First-principles data

formula, space group, system, observed, functional, remark, result
Al2O3, R-3, -, Al2O3 (phase not stated): bulk modulus = 250 GPa, rigid-ion Morse (force field), -, bulk modulus K 237 GPa
Ga4SnSiO10, Amm2, -, -, PBEsol, -, bulk modulus K 188 GPa
WMoSe2Te2, P3m1, -, -, SCAN, doubtful: it includes the strain energy of another functional's geometry, E_form -0.3 eV atom⁻¹
La₃TiAl₂O₉, "P4/mmm, tetragonal", "(001) biaxial strain, ε = +2%", -, PBE, -, net magnetic moment μ 0.0 μB per atom
rock-salt barium selenide, -, -, volume = 35.94 Å³/atom (diffraction), PET-MAD-S 1.6 (machine-learned potential), -, average volume per atom 37 A^3/atom
SnGe₂Se₃, "P3̄m1, trigonal", -, -, PBE, -, average volume per atom 24 A^3/atom
Ba₃CaF₈, "Pm3̄m, cubic", -, -, PBE, -, computed energy gap 6.0 eV
Sn₃Si₃N₈, "P6̄, hexagonal", -, -, PBEsol, -, a 8.201 Å; c-axis length 3.146 Å; theoretical density 5.006 g/cc; ⟨dNN⟩ 1.820 Å
MgMo₄Al, "C2/m, monoclinic", -, -, r²SCAN, -, computed energy gap 0.0 eV
YIn₂GaP₄, "Pmm2, orthorhombic", -, -, PBE, -, electronic DOS in a window of about ±0.2 eV centered on the Fermi energy 0.460 states/eV per atom
BaSrZr2O6, P4/mmm, -, -, PET-OMAD-S (machine-learned potential), -, bulk modulus K 155 GPa
Cd₂ZnTe₃, "I4̄m2, tetragonal", -, -, PBE, -, G_Hill 15.55 GPa; isotropic Young's modulus in the Voigt–Reuss–Hill (VRH) scheme 41.02 GPa; C11 62.17 GPa; C12 19.48 GPa; C13 31.20 GPa
LuScO₃ (lutetium scandate), "I4/mcm, tetragonal", -, -, HSE06, -, computed energy gap 4.2 eV
WVO₄, "Pnc2, orthorhombic", -, -, LDA, doubtful: it includes the strain energy of another functional's geometry, E_form -2.5 eV atom⁻¹
perovskite cesium cadmium fluoride, -, "(001) biaxial strain, ε = +1%", -, PBEsol, -, CBM effective mass 0.40 m_0
Ga₃AlP₂As₂, "Fmm2, orthorhombic", -, -, PBE, -, average volume per atom 22 A^3/atom
MnSO₄ (manganese sulfate), "Cmcm, orthorhombic", ferromagnetically ordered, MnSO4 (Cmcm): volume = 12.09 Å³/atom (diffraction), AM05, -, average volume per atom 12 A^3/atom
HfMoN2, P-6m2, -, -, r²SCAN, -, average volume per atom 13 A^3/atom
SrPbSnTiO₆, "I4̄, tetragonal", -, -, LDA, -, E_form -2.7 eV atom⁻¹
FeN (iron mononitride), "I4/mmm, tetragonal", -, -, PBEsol, -, theoretical density 7.180 g/cc; ⟨dNN⟩ 2.003 Å; a 2.840 Å; c-axis length 4.006 Å; average of the 6 shortest interatomic distances from the Fe site 2.006 Å
Mo₃SnS₅Se₃, "P3m1, trigonal", -, -, PET-OMAD-S+D3(BJ) (machine-learned potential), without LO-TO splitting, highest Γ-point phonon frequency 433 cm^-1
ilmenite-type zinc metastannate, "R3̄, rhombohedral", -, -, LDA, -, E_form -1.8 eV atom⁻¹
Co₃Pt₂, "C2/m, monoclinic", -, -, MACE-MPA-0 (machine-learned potential), -, bulk modulus K 234 GPa
t-selenium, -, -, "shear modulus = 6.46 GPa (gray), Young's modulus = 23.4 GPa (trigonal, isotropic value calculated from elastic data), C11 = 18.7 GPa (hexagonal, single crystal, 300 K), C12 = 7.3 GPa (trigonal, single crystal, 298 K), C13 = 25.2 GPa (trigonal, single crystal, 298 K)", PBE+D3(BJ), -, G_Hill 20.98 GPa; isotropic Young's modulus in the Voigt–Reuss–Hill (VRH) scheme 50.64 GPa; C11 39.08 GPa; C12 9.36 GPa; C13 26.10 GPa
La₄PbSb₂, "I4̄2d, tetragonal", "+2.4% biaxial strain in (001), no Poisson relaxation", -, SCAN, "doubtful: the average over energy may be far from the value at the Fermi level itself, and can even change the other way", electronic DOS in a window of about ±0.4 eV centered on the Fermi energy 0.847 states/eV per atom
Zr₂VCo₃Si₃, "Amm2, orthorhombic", -, -, PET-OMat-S (machine-learned potential), -, bulk modulus K 170 GPa
SnSiS₄, "P3m1, trigonal", -, -, r2SCAN+D3(BJ), -, computed minimum direct band gap 1.657 eV
Cd₇SSe₂Te₄, "Cm, monoclinic", -, -, SevenNet-0 (machine-learned potential), -, average volume per atom 33 A^3/atom
Hf2AlN3, Immm, at 12 GPa, -, PBE, -, electronic DOS in a window of about ±0.2 eV centered on the Fermi energy 0.224 states/eV per atom
FeSO₄ (ferrous sulfate), "Cmcm, orthorhombic", -, "ordered moment = 4.1 μB (orthorhombic, for Fe, 4.2 K)", PBEsol, -, highest spin moment of any atom 3.332 Bohr magnetons
SrHf₇, "Pmm2, orthorhombic", "+2.25% biaxial strain in (001), no Poisson relaxation", -, PBEsol, -, computed energy gap 0.0 eV
HfVSe₄, "C2/m, monoclinic", -, -, PET-OMat-S (machine-learned potential), doubtful: it includes the strain energy of another functional's geometry, E_form -0.9 eV atom⁻¹